According to LDA, A15 Nb3Au has a formation energy from the elements of -0.1 eV atom⁻¹.
According to LAK, a sheet of WMo2S3Se3 [Cm] (1 layer) (remark: doubtful: it includes the strain energy of another functional's geometry) has a formation energy from the elements of -0.7 eV atom⁻¹.
According to SevenNet-l3i5 (machine-learned potential), Sr2FeH6 [#225] has a formation energy from the elements of -0.5 eV atom⁻¹.
According to optB88-vdW, TaSnSe4 [P2/m] has a formation energy from the elements of -0.5 eV atom⁻¹.
According to PBEsol, an isolated sheet of CdTiCl6 has a formation energy from the elements of -1.4 eV atom⁻¹.
At the PBE level, Ta3NbAs4P4 [Cm] shows a formation energy from the elements of -0.6 eV atom⁻¹.
According to PBEsol, GaBP2 [#156] has a formation energy from the elements of -0.1 eV atom⁻¹.
According to r2SCAN, Pt4S3Se3Te2 [#6] (remark: doubtful: it includes the strain energy of another functional's geometry) has a formation energy from the elements of -0.4 eV atom⁻¹.
At the SevenNet-l3i5 (machine-learned potential) level, alpha-quartz GeO2 shows a formation energy from the elements of -1.6 eV atom⁻¹. Experiment gives it a formation enthalpy of -550 kJ/mol, or -1.9 eV/atom (298 K, thermochemical tables).
At the rev-vdW-DF2 level, an isolated sheet of GeSb2SeTe3 [#160] (1 monolayer) shows a formation energy from the elements of -0.1 eV atom⁻¹.
According to PBE+D2, an isolated sheet of 3R-MoTe2 [#160] (1 monolayer) has a formation energy from the elements of -0.1 eV atom⁻¹.
At the PBEsol+D3(BJ) level, Ga6As2PSb3 [#157] (remark: doubtful: it includes the strain energy of another functional's geometry) shows a formation energy from the elements of -0.1 eV atom⁻¹.
According to SCAN, Tl2ScAlF8 [I4/mmm] (remark: doubtful: it includes the strain energy of another functional's geometry) has a formation energy from the elements of -3.3 eV atom⁻¹.
According to PBE, YGaAlN3 [#8] has a formation energy from the elements of -1.1 eV atom⁻¹.
According to WC, ZrTa2Si9C12 [#157] (remark: doubtful: it includes the strain energy of another functional's geometry) has a formation energy from the elements of -0.1 eV atom⁻¹.
At the PET-OMAD-S (machine-learned potential) level, Si2CGe [R3m] shows a formation energy from the elements of 0.3 eV atom⁻¹.